Sn3 Y1 (space group #221) (fixed USn3 cell) was studied in DFT (LDA), where its mean density of states in a window of roughly ±0.2 eV centred on EF equals 0.533 states/eV per atom and its mean carrier speed at the Fermi energy equals 7.430 10⁵ m/s.
Within r2SCAN+D3(BJ)-ATM, N4 Nb1 Ru1 Ti2 (space group #187) is found to have a mean density of states in a window of roughly ±0.2 eV centred on EF of 0.492 states/eV per atom.
Cu1 Ga1 Ni2 (space group #123) (fixed Ni2CuSn cell) was studied in DFT (LDA), where its mean density of states in a window of roughly ±0.2 eV centred on EF equals 0.372 states/eV per atom and its highest spin moment of any atom equals 0.000 μB.
Au4Li4Ge (space group I4/mmm) was studied in DFT-PBEsol, where its mean density of states in a window of roughly ±0.2 eV centred on EF equals 0.308 states/eV per atom.
Mo3Al4 (space group I4/mmm) was studied in DFT-PBEsol, where its mean density of states in a window of roughly ±0.2 eV centred on EF equals 0.701 states/eV per atom.
Bi2 S1 Sb1 (space group #166) was studied in SCAN (remark: doubtful), where its mean density of states in a window of roughly ±0.2 eV centred on EF equals 0.580 states/eV per atom and its mean carrier speed at the Fermi energy equals 9.188 10⁵ m/s.
Ir7 Zr1 (space group #225) (uniaxially strained by +2% along [110]) was studied in DFT-r2SCAN, where its mean density of states in a window of roughly ±0.2 eV centred on EF equals 0.713 states/eV per atom, its strain energy per atom equals 8.911 meV per atom and its uniaxial stress (tension positive) equals 9.333 GPa.
Within DFT (LDA), D022 niobium trialuminide (-2% equibiaxial strain in (110)) is found to have a mean density of states in a window of roughly ±0.2 eV centred on EF of 0.153 states/eV per atom, a mean carrier speed at the Fermi energy of 2.933 10⁵ m/s, a strain energy per atom of 14.54 meV per atom and a direction-averaged in-plane stress σip (positive for tension) of -7.765 GPa.
CuInSn6 (space group R-3) (-2.4% uniaxial strain along [1-100]) was studied in DFT-HSE06 (remark: doubtful), where its mean density of states in a window of roughly ±0.2 eV centred on EF equals 0.384 states/eV per atom and its strain energy per atom equals -10.72 meV per atom.
Within DFT-r2SCAN, Ca1 Ga2 Mg1 Ni1 (space group #123) is found to have a mean density of states in a window of roughly ±0.2 eV centred on EF of 0.452 states/eV per atom.
Tl2NbBr4I2 (space group I4/mmm) was studied in DFT-PBEsol, where its mean density of states in a window of roughly ±0.2 eV centred on EF equals 0.854 states/eV per atom.
Ni2ZrTi (space group C2/m) (at 5 GPa) was studied in DFT (LDA), where its mean density of states in a window of roughly ±0.2 eV centred on EF equals 0.650 states/eV per atom.
NbPt2SSe5 (space group Cm) was studied in MGGAC, where its mean density of states in a window of roughly ±0.2 eV centred on EF equals 0.397 states/eV per atom.
Within BEEF-vdW, Al4 Cu1 Mo5 (space group #123) (fixed Ti5CuAl4 cell) is found to have a mean density of states in a window of roughly ±0.2 eV centred on EF of 0.844 states/eV per atom.
Within SOGGA, Fe2PtAl3 (space group P4/mmm) is found to have a mean density of states in a window of roughly ±0.2 eV centred on EF of 0.726 states/eV per atom, a spin polarization near the Fermi level of -44.28 % and a highest spin moment of any atom of 0.299 μB.
PtSi4 (space group Ccce) was studied in DFT (LDA), where its mean density of states in a window of roughly ±0.2 eV centred on EF equals 0.106 states/eV per atom.
Within DFT-PBEsol, Bi1 Sn3 (space group #122) is found to have a mean density of states in a window of roughly ±0.2 eV centred on EF of 0.498 states/eV per atom.
As1 Pd1 Pt2 Te1 (space group #11) was studied in DFT-r2SCAN, where its mean density of states in a window of roughly ±0.2 eV centred on EF equals 0.452 states/eV per atom.
C1 Ga2 La2 Mn2 (space group #12) was studied in DFT-PBEsol, where its mean density of states in a window of roughly ±0.2 eV centred on EF equals 0.856 states/eV per atom, its spin polarization near the Fermi level equals -41.71 % and its highest spin moment of any atom equals 1.707 μB.
Within DFT-PBEsol, Al5 As1 N3 P1 (space group #44) (-1% equibiaxial strain in (010)) is found to have a mean density of states in a window of roughly ±0.2 eV centred on EF of 0.042 states/eV per atom.
Within LDA (VWN), Ge2Ga2S5 (space group P-3m1) is found to have a mean density of states in a window of roughly ±0.2 eV centred on EF of 0.121 states/eV per atom.
Al1 Rh2 Ti1 (space group #225) (fixed TiCo2Al cell) was studied in DFT-HSE06, where its mean density of states in a window of roughly ±0.2 eV centred on EF equals 0.413 states/eV per atom and its mean carrier speed at the Fermi energy equals 4.928 10⁵ m/s.
Pt1 Ta6 V2 (space group #71) was studied in r2SCAN+SOC, where its mean density of states in a window of roughly ±0.2 eV centred on EF equals 0.833 states/eV per atom.
Ni3Fe (space group Pmmn) (-3% biaxial strain in the (001) plane, other dimensions held) was studied in DFT-r2SCAN, where its mean density of states in a window of roughly ±0.2 eV centred on EF equals 0.631 states/eV per atom, its spin polarization near the Fermi level equals -60.35 % and its highest spin moment of any atom equals 2.979 μB. As measured, unstrained Ni3Fe (Pm-3m) has an ordered moment of 2.75 μB (for Fe, neutron diffraction).